Simulation summary

formula & symmetry & system & method & remark & volume [Å³ per atom] & experiment \\
\hline
rock-salt SrO & Fm-3m & at 4 GPa & rigid-ion Morse (force field) & - & 16.3 & SrO (Fm-3m) at ambient pressure: volume 14.99 Å³/atom (diffraction) \\
SbP4TaO10 & Pc & (010) in-plane biaxial strain of -1.5% & PBE & - & 15.2 & - \\
SnSi2O6 & C2 & - & r²SCAN & - & 14.0 & - \\
Co2Ni2PbGe & P3m1 & - & CHGNet 0.3.0 (machine-learned potential) & doubtful: it relaxed to a cell whose proportions differ from the given one's by over 8% & 14.3 & - \\
wurtzite CdS & P63mc & - & PET-MAD-S 1.6+D3(BJ) (machine-learned potential) & - & 25.0 & volume 25.12 Å³/atom (diffraction) \\
IrCoNi2Si4 & Pm & +1.2% biaxial strain in the (001) plane & GFN1-xTB (tight binding) & doubtful: it relaxed to a cell whose proportions differ from the given one's by over 8% & 13.9 & - \\
Mg2Zn5O7 & R3m & (10-10) in-plane biaxial strain of -0.5% & rigid-ion Morse (force field) & - & 11.7 & - \\
ReTcO6 & P4/mmm & - & optB88-vdW & - & 13.5 & - \\
Cd6S5Se & P3m1 & - & Stillinger-Weber (force field) & - & 25.3 & - \\
V2SiN2S2 & P-6m2 & (0001) in-plane biaxial strain of -0.8% & PBEsol & - & 11.2 & - \\
Pb2BiTaO6 & R-3 & -1% strain applied along the [11-20] axis & MACE-MPA-0 (machine-learned potential) & - & 15.6 & - \\
AlB6N7 & Fmm2 & - & PET-MAD-S 1.6+D3(BJ) (machine-learned potential) & - & 9.4 & - \\